Task: estimate the r²SCAN result for ZrFe2In [P4/mmm] (remark: doubtful: it relaxed to a cell whose proportions differ from the given one's by over 8%).
Answer: c12 106.4 GPa, c13 82.28 GPa, c33 113.5 GPa, c44 71.58 GPa, maximum atom-resolved spin moment 2.783 μ_B and element-resolved orbital moment for the most magnetic element 0.068 μ_B

Q: What does r2SCAN+D3(BJ) give for CH2ClI [Pna21, #33] ((001)-plane biaxial strain: +0.5%)?
A: The distance from Cl to its farthest first-shell neighbor is 1.770 angstrom.

Q: What does GGA-PBEsol give for SnPb4S5 [R-3m]?
A: The volume per atom is 25 A^3/atom.

Task: estimate the LDA result for SrScS2 (strontium scandium sulfide) [R-3m, #166].
Answer: computed Eg 0.0 eV

Task: estimate the r²SCAN result for Cs3SbF6 [R3, #146].
Answer: electron effective mass 1.30 m_0

Q: What does PET-OMAD-S (machine-learned potential) give for tetragonal scheelite BiVO4 [I41/a] (-3% uniaxial strain along [001])?
A: The total energy per atom referenced to zero strain is 4.559 meV/atom and the σ_uniaxial (tensile > 0) is -3.859 GPa.

Q: What does HSE06 give for L12 titanium trialuminide [Pm-3m, #221]?
A: The electronic density of states near the Fermi level (within about 0.2 eV) is 0.459 states/eV per atom and the ⟨vF⟩ is 6.253 10⁵ m/s.

Task: estimate the r2SCAN+rVV10 result for ZnPbSn4N2 [P-6m2].
Answer: computed Eg 0.0 eV

Task: estimate the PET-MAD-S 1.6 (machine-learned potential) result for V8Hg intermetallic [I4/mmm, #139].
Answer: frequency of the lowest Γ-point optical mode (negative values denote imaginary frequencies) 92.76 1/cm

Q: What does r²SCAN give for MnCo3Pd2Ni2 intermetallic [P-4m2, #115]?
A: The computed Eg is 0.0 eV.

Task: estimate the HSE06 result for CoNi2Cu2Al5 [P4mm].
Answer: c13 109.7 GPa, c33 196.4 GPa, c44 118.9 GPa, maximum atom-resolved spin moment 1.234 μ_B, VRH Poisson's ratio 0.258 and longitudinal sound velocity vl (polycrystalline) 6.557 km/s

Task: estimate the HSE06 result for Sc2Rh4CdAl intermetallic [P4/mmm, #123] (in the unit cell of Sc2Rh4TlAl).
Answer: computed Eg 0.0 eV

Q: What does GGA-PBEsol give for RuAl4Ni5 intermetallic [P3m1, #156] (in the unit cell of RuCo4Ni5)?
A: The total magnetic moment per atom is 0.2 μ_B/atom.

Task: estimate the GGA-PBEsol result for La2CoNiC (lanthanum cobalt nickel carbide) [P4/mmm, #123].
Answer: frequency of the lowest Γ-point optical mode (negative values denote imaginary frequencies) -36.55 1/cm

Task: estimate the GGA-PBEsol result for hafnium molybdate [P-3m1, #164].
Answer: electron effective mass 0.81 m_0

Q: What does GGA-PBEsol give for Ti6Nb3FeCo2 intermetallic [Cmmm, #65]?
A: The total magnetic moment per atom is 0.1 μ_B/atom.

Task: estimate the B3PW91 result for Ca4H6BrCl [C2/m, #12] ([010] axis strained uniaxially by +1.5%).
Answer: computed Eg 3.0 eV

Q: What does GGA-PBEsol give for LiFeBr2I2 [C2] (-0.75% biaxial strain in the (001) plane) (remark: doubtful)?
A: The electron effective mass is 3.77 m_0.

Task: estimate the HSE06 result for Zr2FeIn3 intermetallic [P63/mmc, #194] (remark: not the ground state; doubtful).
Answer: volume per atom 21 A^3/atom

Task: estimate the GGA-PBEsol result for Mn2Pd4InP (manganese palladium indium phosphide) [R-3m, #166].
Answer: total magnetic moment per atom 1.0 μ_B/atom

When FeSbO4 (rutile, P42/mnm) is measured, the density is 6 g/cm³ (powder).
Task: estimate the r²SCAN result for iron antimonate [I41md, #109] (without spin polarization).
Answer: unit-cell parameter a 6.388 angstrom, c 6.037 angstrom, crystal density 6.513 g cm⁻³ and mean nearest-neighbor separation 1.939 angstrom

Task: estimate the PET-OMat-S (machine-learned potential) result for TaWNiAl intermetallic [F-43m, #216] (remark: without LO-TO splitting).
Answer: highest Γ-point phonon frequency 281 1/cm

Q: What does PET-OMat-S (machine-learned potential) give for Zr3S2Se2Te2 [P3m1] (P3m1 order with 18% unlike pairs) (remark: doubtful: it includes the strain energy of another functional's geometry)?
A: The formation enthalpy is -1.1 eV atom⁻¹.

Task: estimate the r2SCAN+D3(BJ) result for Rn [P63/mmc, #194].
Answer: harmonic average of the effective mass of holes over crystal directions 1.279 m_0

Task: estimate the r2SCAN+D4 result for C22H12S2 [P21, #4] (pressurized to 2 GPa).
Answer: harmonic average of the effective mass of holes over crystal directions 1.949 m_0

In the lab, Ni2Pu (Fd-3m) shows a volume of 15.29 Å³/atom (diffraction).
Q: What does HSEsol give for C15 Ni2Pu?
A: The volume per atom is 15 A^3/atom.

Task: estimate the GGA-PBEsol result for Al3AuCoPdHf3 [P-6, #174].
Answer: volume per atom 17 A^3/atom

Q: What does LDA give for MnCuZn6 [P4/mmm] (+3% biaxial strain in the (001) plane, other dimensions held)?
A: The electronic density of states near the Fermi level (within about 0.2 eV) is 0.358 states/eV per atom, the spin polarisation of the electronic states near the Fermi level is -25.29 % and the maximum atom-resolved spin moment is 2.937 μ_B.

Task: estimate the HSE06 result for PdPt3Si4 (palladium platinum silicide) [P-1, #2] ([100] axis strained uniaxially by -1.5%).
Answer: computed Eg 0.0 eV

Task: estimate the LDA result for NbMo intermetallic [Cmmm, #65].
Answer: electronic density of states near the Fermi level (within about 0.2 eV) 0.633 states/eV per atom and ⟨vF⟩ 7.488 10⁵ m/s

Q: What does HSEsol give for Pb2SeS [P-4m2]?
A: The electron effective mass is 0.42 m_0.

Task: estimate the LDA result for PdTe2Br6 [P-1] (remark: doubtful: it includes the strain energy of another functional's geometry).
Answer: formation enthalpy -0.6 eV atom⁻¹